Crystal, Space group, Case, expt., Functional, Remark, Computed band gap [eV]
MoV2Si2, "P4/mbm, tetragonal", -, -, DFT-HSE06, -, 0.00
ScIn2YN4, "Pm, monoclinic", -, -, M11, -, 7.10
AlAg4Sc, "F-43m, cubic", -, -, OFR2, -, 0.00
TiCs2Br5I, "I4mm, tetragonal", "(110) biaxial strain, ε = +1%", -, DFT-HSE06, -, 2.33
AlMo2Ru, "Ama2, orthorhombic", -, -, DFT-r2SCAN, -, 0.00
Y6PO12, "R-3, rhombohedral", -, -, HSE12s, -, 0.00
MgCN2, "R-3m, rhombohedral", at p = 16 GPa, -, HSE06@PBE, -, 4.81
TiInPd2, "P4/mmm, tetragonal", -, -, WC+SOC, -, 0.00
Pd2Si3, "P63/mmc, hexagonal", at the lattice parameters of Ni2Si3, -, DFT-HSE06, -, 0.00
ordered Mg0.4Cd0.4Hg0.2Te, "R3m, rhombohedral", at p = 4.5 GPa, -, DD-RSH-CAM+SOC, -, 1.64
GaAl3N4, C2/m, at 4 GPa, "GaAl3N4 (alloy, P63mc): band gap 5.2 eV (film, doped, 295 K, photoluminescence)", DD-RSH-CAM, -, 5.52
MoW2V2Ta, "Amm2, orthorhombic", -, -, DFT (LDA), -, 0.00
HgAg2GeTe4, "I-42m, tetragonal", "(100) biaxial strain, ε = +0.5%", -, DFT-HSE06, -, 0.23
Zn2CuNb, "Cmmm, orthorhombic", -, -, BEEF-vdW, -, 0.00
PtRhRuNb, "Pmmm, orthorhombic", at the lattice parameters of MoRuRhPt, -, DFT-HSE06, -, 0.00
Y2HfZrSb2, Immm, -, -, DFT-r2SCAN, -, 0.00
Al2InYN4, "I-4, tetragonal", "+4.5% (001) biaxial strain, out-of-plane dimension fixed", -, B3PW91, -, 2.83
ordered InP0.8Sb0.2, "I-4m2, tetragonal", -, -, DFT-r2SCAN, -, 0.43
Zn2CuNiAu2Ti2, "P-4m2, tetragonal", -, -, DFT (LDA), -, 0.00
Pt2WTi3, "P4/mmm, tetragonal", -, -, TM, -, 0.00
AlIn2N3, "P-3m1, trigonal", "(0001) biaxial strain, ε = -0.8%", -, SCAN, -, 1.63
NbRbS3, "Cmc21, orthorhombic", -, -, BLYP, doubtful: the gap is so narrow that the bands may be crossed or inverted, 0.13
Cu3Ir, "Pmmm, orthorhombic", -, -, DFT (LDA), -, 0.00
ordered Mg0.6Zn0.4S0.2Te0.8, "Cm, monoclinic", -, -, DFT-PBEsol, -, 1.67